First-principles data

Task: estimate the r2SCAN+D3(BJ) result for HfTiSnS6 (Cm).
Answer: V/N 21.6 Å³ per atom

Task: estimate the LDA result for the (100) SnAu9 surface (C2/m, No. 12) (14.0 Å thick layer).
Answer: electron work function 5.06 eV

Q: What does HISS give for the (100) GaCd2AgSe4 surface (I-42m, No. 121) (9.0 Å thick layer)?
A: The theoretical bandgap is 2.21 eV.
As measured, bulk GaCd2AgSe4 (Pmn21) has a band gap of 1.7 eV (293 K, optical absorption edge).

Task: estimate the r2SCAN+rVV10 result for substitutional phosphorus on the sulfur site (next to 3 Cr and 1 Mg) in Cr3InMg2S8 (R-3m, No. 166) (1 of 16 replaced) (remark: not the ground state).
Answer: ΔE_sub 2.72 eV

Task: estimate the LDA result for Cu2NiPd3 (P4/mmm, No. 123).
Answer: near-Fermi-level density of states (DOS, window half-width ≈ 0.2 eV) 0.971 states/eV per atom, spin polarisation near the Fermi level -50.30 % and largest local magnetic moment (spin contribution) 0.783 μB

Q: What does SevenNet-0 (machine-learned potential) give for Hf3PtAl3Ge2 (P-62m)?
A: The c44 is 26.42 GPa, the Poisson's ratio (Voigt–Reuss–Hill average) is 0.402, the longitudinal sound velocity vl (polycrystalline) is 3.765 km s⁻¹, the isotropic aggregate VS is 1.524 km s⁻¹ and the Debye temperature ΘD from the average sound velocity is 198.4 K.

Task: estimate the GGA-PBEsol result for the (010) Sc2Te3 surface (Immm, No. 71) (11.5 Å thick layer).
Answer: theoretical bandgap 0.41 eV

Q: What does r2SCAN+SOC give for the (110) surface of HgF2 (Fm-3m) (9.8 Å film) (remark: doubtful: it includes the strain energy of another functional's geometry)?
A: The E_surf is 0.53 J/m^2.

Task: estimate the GGA-PBEsol result for Bi8K2Se13 (P-1, No. 2).
Answer: theoretical largest energy gap near the Fermi level 0.700 eV and theoretical energy gap between occupied and unoccupied states 0.700 eV
Experimentally, Bi8K2Se13 (β, P21/m) has a band gap of 0.59 eV (298 K).

Q: What does r²SCAN give for the (100) AlAu surface (Pnma, No. 62) (12.4 Å thick layer)?
A: The electron work function is 4.41 eV.

Task: estimate the optB88-vdW result for PbSnAl2Ti12 (P3m1, No. 156) (remark: doubtful: it includes the strain energy of another functional's geometry).
Answer: E_f -0.19 eV atom⁻¹

Task: estimate the SevenNet-l3i5+D3(BJ) (machine-learned potential) result for the (010) surface of orthorhombic ZnGeN2 (Pna21) (16.0 Å film).
Answer: E_surf 2.10 J/m^2

Q: What does r2SCAN+D3(BJ) give for a sheet of WSTe (Pm) (2 layers)?
A: The ⟨dNN⟩ is 2.505 Å, the vertical distance between the top and bottom atoms is 10.48 Å and the average spacing between neighboring layers is 6.788 Å.

Q: What does rVV10 give for a sheet of NpSeO5 (P21/m) (1 layer)?
A: The ionization energy is 6.03 eV.

Q: What does LDA give for the (111) CrSc2H6 surface (Fm-3m, No. 225) (15.0 Å thick layer) (remark: doubtful: it includes the strain energy of another functional's geometry)?
A: The E_surf is 1.23 J/m^2.

Q: What does WC give for the (110) TlLiSe2 surface (I-42d, No. 122) (4.2 Å thick layer)?
A: The conduction band minimum below the vacuum level is 4.28 eV.

Q: What does r2SCAN-L give for the (101) GaAuSe2 surface (I-42m, No. 121) (15.4 Å thick layer)?
A: The ionization energy is 5.89 eV.

Q: What does SevenNet-0 (machine-learned potential) give for a neutral F vacancy in Rb2MgCdF6 (Fm-3m) (30-atom cell, from the pure elements)?
A: The defect formation enthalpy ΔHf is 3.95 eV.

Q: What does r²SCAN give for the (100) surface of VPd (P4/nmm) (18.3 Å film) (remark: doubtful: a missing or small moment may come from starting with too little spin, or none)?
A: The electron work function is 4.15 eV.

Task: estimate the HSE result for the (001) surface of orthorhombic CaZrO3 (Pnma) (8.3 Å film).
Answer: ⟨dNN⟩ 2.081 Å, slab thickness between the outermost nuclei 7.254 Å and minimum distance between any two atoms 1.925 Å

Task: estimate the LDA result for Sb substituting for Te in Zr4S2Se5Te (P3m1) (1 in 4).
Answer: near-Fermi-level density of states (DOS, window half-width ≈ 0.4 eV) 0.223 states/eV per atom

Q: What does HSE06@PBE give for the (010) KCNS surface (Pbcm, No. 57) (13.1 Å thick layer)?
A: The theoretical bandgap is 5.29 eV.

Task: estimate the r²SCAN result for Ga substituting for Co (site 4 of 4) in Co7Cu (R-3m) (3.57% Ga).
Answer: unit-cell edge length a 2.487 Å, cell parameter along the c axis 49.20 Å, mean distance between the dopant and its 12 nearest neighbours 2.521 Å and per-atom volume change ΔV/V0 0.766 %

Q: What does r²SCAN give for Ir2RhTe6 (C2/m, No. 12)?
A: The unit-cell edge length a is 20.04 Å, the cell length b is 4.027 Å, the cell parameter along the c axis is 5.410 Å and the β (conventional cell) is 90.30 degrees.

Task: estimate the N12 result for CuHfSc (P4/nmm, No. 129).
Answer: c33 135.8 GPa, c44 49.87 GPa, Poisson's ratio (Voigt–Reuss–Hill average) 0.300, longitudinal sound velocity vl (polycrystalline) 4.221 km s⁻¹, isotropic aggregate VS 2.258 km s⁻¹ and Debye temperature ΘD from the average sound velocity 282.7 K

Task: estimate the HISS result for the (010) surface of Sr2PdAg (P21/m) (9.2 Å film).
Answer: near-Fermi-level density of states (DOS, window half-width ≈ 0.2 eV) 0.524 states/eV per atom

Q: What does rev-vdW-DF2 give for a (100) film of AlPdMg4 (approx. thickness 10 Å, Ag instead of the outermost Mg) (remark: doubtful)?
A: The near-Fermi-level density of states (DOS, window half-width ≈ 0.2 eV) is 0.387 states/eV per atom.

Task: estimate the HISS result for CuAuBa (P-6m2, No. 187) (remark: doubtful).
Answer: near-Fermi-level density of states (DOS, window half-width ≈ 0.4 eV) 0.321 states/eV per atom

Task: estimate the HSE result for Ge3Se2O4 (P1).
Answer: density 4.400 g/cm³, ⟨dNN⟩ 1.878 Å, unit-cell edge length a 5.163 Å, cell length b 5.942 Å, cell parameter along the c axis 6.001 Å and average distance between O and its 2 nearest neighbours 1.757 Å

Q: What does r²SCAN give for substitutional arsenic on the oxygen site (4-fold site) in In2Si2O7 (Fd-3m, No. 227) (1 of 28 replaced)?
A: The mean distance between the dopant and its 4 nearest neighbours is 2.356 Å and the per-atom volume change ΔV/V0 is 5.181 %.

Q: What does HSE give for the (110) InNbZr2 surface (P4/mmm, No. 123) (9.9 Å thick layer)?
A: The electron work function is 4.36 eV.

Task: estimate the HSE12s result for the (10-10) CuCs5As2 surface (R-3m, No. 166) (8.8 Å thick layer).
Answer: electron work function 1.55 eV